First-principles data

HfNiSn half-Heusler
functional: r2SCANh
volume: 18.6 Å³/atom
measured: volume 18.76 Å³/atom (diffraction)

K16Na16SiO3(TeO3)15 in P3
functional: hybrid DFT (HSE06)
computed band gap: 4.71 eV

La₂SbN in P4/nmm, tetragonal
functional: DFT (r2SCAN)
energy of formation: -1.59 eV/atom

CaSbF₅ in Cc, monoclinic, (010) slab
functional: DFT (r2SCAN)
ionization energy: 7.57 eV

LiC6O5N2H5 in P21/m
functional: DD-r2SCANH
computed band gap: 5.54 eV

Zr26RuO54 in Fm-3m
functional: DFT (r2SCAN)
volume: 10.9 Å³/atom

Sc₆ZnTe₂ in P6̄2m, hexagonal, (101̄0) slab, slab: large
functional: BEEF-vdW, on RPBE's structures
adsorption energy of H by BEEF-vdW: -1.16 eV
adsorption energy of S by BEEF-vdW: -3.86 eV
adsorption energy of H less that of S by BEEF-vdW: 2.70 eV

α-Si₃N₄ in P31c, trigonal, Cr-on-Si substitution
functional: the study of a defect (r2SCAN, against HSE06's band edges)
defect's formation energy in mid-gap, under the growth that favours it: 1.66 eV

Rb16K7PbRh8Cl48 in Cm
functional: DFT (r2SCAN)
remark: the magnetic order is undecided
largest atomic moment: 0.69 μB
magnetisation: 0.00 T
lead of parallel spins over the best other order: 0.0 meV per magnetic atom

Zr₂Zn₃Al in Pmm2, orthorhombic
functional: DFT (r2SCAN)
bulk modulus: 116 GPa

Cu₈SnSi₃S₁₂ in P1, triclinic
functional: B3LYP
net moment: 0.00 μB/atom

Bi₂SeS₂ in Pnma, orthorhombic
functional: the study of doping limits (r2SCAN+rVV10, against HSE06's band edges)
p-type doping limit above the valence-band top: 0.38 eV
n-type doping limit below the conduction-band bottom: 0.10 eV
higher doping limit: 0.38 eV

Pd2Tl in Pnma
functional: DFT (r2SCAN)
computed band gap: 0.00 eV

MgHgZn2S4 in I-42m
functional: DFT (r2SCAN)
electrons' distance to the next band at their edge: 1.87 eV
holes' least distance to the next band, among the states near their edge: 0.00 eV
hole mass in the lightest direction: 0.86 mₑ
hole mass in the heaviest direction: 1.01 mₑ
distance from the holes' edge to the other spin's: 0.00 eV
holes' distance to the next band at their edge: 0.00 eV

BaGa₂As₂ in P2₁/c, monoclinic
functional: HSE06 with spin-orbit coupling
computed band gap: 1.67 eV

BiPdS in P213
functional: r2SCAN+rVV10
density: 9.17 g/cm³
energy above competing phases: -12 meV/atom
cohesive energy: 3.77 eV/atom
states at Fermi level: 0.34 per eV per atom

rock-salt AlN, non-spin-polarized
functional: DFT (r2SCAN)
density: 4.14 g/cm³
cohesive energy: 5.65 eV/atom
measured: AlN (P63mc): cohesive energy 267 kcal/mol, or 5.79 eV per atom; AlN (point group 6mm, P63mc): density 3.26 g/cm³

K₁₀O₃I₄ in I4/mmm, tetragonal
functional: DFT (r2SCAN)
depth of the self-trapped hole's level: 0.89 eV
hole self-trapping energy: 0.374 eV

LaHf₁₅N₈ in Imm2, orthorhombic
functional: DFT (r2SCAN)
net moment: 0.00 μB/atom

CsV₃O₈ in P2₁/m, monoclinic
functional: DFT (r2SCAN)
bulk modulus: 32 GPa

PbMg₈Hg₃S₁₂ in P1, triclinic
functional: DD-RSH-CAM with spin-orbit coupling
computed excess of the least direct gap over the band gap by DD-RSH-CAM: 0.35 eV

YCuIn₂ in Cmcm, orthorhombic
functional: r2SCAN+rVV10
volume: 21.1 Å³/atom

BiInTeO₆ in P3̄1c, trigonal, (0001) slab
functional: DFT (r2SCAN)
surface energy: 0.66 J/m2

Ta₄AlC₃ in P6₃/mmc, hexagonal, (0001) slab
functional: DFT (r2SCAN)
remark: on the Al side of (0001), with the saddle 0.52 eV below the gas
barrier to splitting gaseous NH3 in r2SCAN: 0.00 eV

La₂OSe₂ in P2₁/c, monoclinic
functional: DFT (r2SCAN)
computed least direct gap: 2.54 eV

PtTl in P6₃/mmc, hexagonal, (202̄1) slab
functional: RPBE
surface energy: 0.52 J/m2

Sr3P3N7 in P2/c, neutral N vacancy, N-rich
functional: DFT (r2SCAN)
defect formation energy: 3.75 eV

beta-AgVO₃ in Cm, monoclinic
functional: DFT (r2SCAN)
volume: 12.5 Å³/atom
measured: AgVO3 (C2/c): volume 14.08 Å³/atom (diffraction)

PdPt₂Bi₂ in R3̄m, rhombohedral
functional: DFT (r2SCAN)
bulk modulus: 120 GPa

TlPrTe₂ in R3̄m, rhombohedral
functional: a search for surface states (r2SCAN+rVV10)
remark: a narrow gap among heavy atoms, without spin-orbit coupling; 4f levels left out
computed reach of empty surface states into the gap: 0.00 eV
computed reach of filled surface states into the gap: 0.00 eV
computed part of the gap that surface states fill: 0.00 eV

Co₄GaGe₃ in R3, rhombohedral, (213̄1) slab
functional: RPBE
surface energy: 1.24 J/m2

Li₂CN₂ in I4/mmm, tetragonal
functional: r2SCAN+rVV10
net moment: 0.00 μB/atom